- Li$_2$Tl$_2$SiS$_6$ (Cc): SOGGA (remark: doubtful: it includes the strain energy of another functional's geometry) E$_f$ -0.64 eV/atom
- HCl (Fm$\bar{3}$m), at 1.5 GPa: r2SCAN+rVV10 density ρ 2.718 g/cm3, average nearest-neighbour interatomic distance 2.233 angstrom, min. NN distance for H 2.233 angstrom [experimental value: HCl (cubic, Fm-3m) at ambient pressure: density 1.48 g/cm³ (98.36 K)]
- YSiO (R$\bar{3}$m): DFT-r2SCAN strong-absorption onset (α = 10 μm⁻¹) 2.006 eV, reflectance (589 nm) 34.24 %, RI at 589 nm 3.730, extinction coefficient k at 589 nm 0.562, RI at 193 nm 1.772, extinction coefficient k at 193 nm 1.606
- Sr$_2$Co$_2$O$_5$ (P4/mmm): DFT-r2SCAN magnetization M 0.73 μB per atom
- Y$_3$GaO$_6$ (Cmc2$_1$), +0.8% uniaxial strain along [100]: DFT-HSE06 distance from yttrium to the furthest atom in its first coordination sphere 2.549 angstrom, average transverse strain -0.182 %
- NbCo3NiAg (Cm), Cm order with 42% unlike pairs: DFT-PBEsol cell volume per atom 12.2 A^3/atom
- MgGeS$_2$ (P4/mmm): vdW-DF-cx min. optical phonon freq. at Γ (imag. as negative) 80.34 cm-1
- Ti$_4$CoIr$_8$Al$_3$ (P4/mmm), at 8 GPa: DFT-HSE06 calculated VBM–CBM gap 0.00 eV
- WAlGe (I4mm): DFT (LDA) average DOS within approximately ±0.2 eV of the Fermi level 0.480 states/eV per atom, average Fermi velocity 3.669 10⁵ m/s
- AgBiS$_2$ (P4mm): DFT-r2SCAN min. optical phonon freq. at Γ (imag. as negative) -26.53 cm-1
- MnRu (Pm$\bar{3}$m): DFT-r2SCAN average DOS within approximately ±0.2 eV of the Fermi level 0.507 states/eV per atom, average Fermi velocity 6.009 10⁵ m/s, spin polarization P close to the Fermi level 64.34 %, largest atomic spin magnetic moment 3.378 μ_B
- SO$_2$ (Aea2), +2% uniaxial strain along [010], other dimensions held: r2SCAN+D3(BJ) average electron effective mass 2.49 m₀
- Rb2SrCaAsP (Pm): DFT-HSE06 cell volume per atom 36.4 A^3/atom
- CS2 (Cmce): HSE06+D3 density ρ 1.428 g/cm3, average nearest-neighbour interatomic distance 1.542 angstrom, lattice parameter a 6.625 angstrom, unit cell dimension b 5.603 angstrom, average S-site bond length (first coordination sphere) 1.542 angstrom [experimental value: density 1.554 g/cm³, a = 6.344, b = 5.524, c = 8.997 Å (single crystal, 143 K, single-crystal X-ray diffraction, on the paper's own axes)]
- InSb (P6$_3$/mmc), at 1 GPa: LDA (VWN) (remark: doubtful: it includes the strain energy of another functional's geometry) enthalpy difference with respect to the B1 phase 34.30 meV/atom
- In$_2$AlAs$_2$Sb (P$\bar{3}$m1): DFT-r2SCAN cell volume per atom 23.0 A^3/atom
- Ti$_4$Si$_2$CN (P$\bar{3}$m1): DFT-HSE06 min. optical phonon freq. at Γ (imag. as negative) 125.3 cm-1
- V$_8$CrRe (C2/m): DFT-PBEsol (remark: without LO-TO splitting) highest phonon wavenumber at q = 0 (without LO–TO splitting) 304 cm-1
- CrZnO$_2$ (R$\bar{3}$m): DFT-PBEsol magnetization M 0.62 μB per atom
- PdCuAuIn (Pmmm): rev-vdW-DF2 calculated VBM–CBM gap 0.00 eV
- Pb$_2$NbTaO$_6$ (P4/mmm), at 8 GPa: rVV10 average DOS within approximately ±0.2 eV of the Fermi level 0.416 states/eV per atom
- La$_2$WO$_6$ (C2/m): mTASK average electron effective mass 2.92 m₀
- Ti$_2$NiSi$_2$ (P4/mbm): DFT (LDA) average DOS within approximately ±0.2 eV of the Fermi level 0.583 states/eV per atom
- Ba$_2$SrCl$_6$ (P$\bar{6}$2m), on the lattice of Ba2SrBr6: DFT-PBEsol elastic tensor component C$_{44}$ 8.88 GPa
- CaPdAs (P$\bar{6}$m2): DFT-PBEsol cell volume per atom 20.5 A^3/atom
- Mg$_2$SnZn$_2$Te$_5$ (I$\bar{4}$m2): DFT-HSE06 calculated min. direct gap 1.843 eV
- BaSrMnO$_4$ (I4mm): DFT-PBEsol (remark: doubtful) average electron effective mass 0.39 m₀
- Mg$_2$SnCdSe$_4$ (C2/m), -0.75% biaxial strain in the (010) plane: DFT-PBEsol calculated min. direct gap 1.474 eV
- KTaO$_3$ (Pm$\bar{3}$m), -2% biaxial strain in the (110) plane: DFT-HSE06 (remark: doubtful) hole conductivity effective mass (directional harmonic mean) 1.396 m₀
- AuZnInSe$_3$ (Cm): DFT-HSE06 calculated min. direct gap 0.178 eV
- Nb$_3$Mn$_2$Ag (P4/mmm): PET-OMat-S (machine-learned potential) E$_f$ 0.04 eV/atom
- C8H9NSe (P-1), at 1 GPa: r2SCAN+D3(BJ) min. optical phonon freq. at Γ (imag. as negative) 57.13 cm-1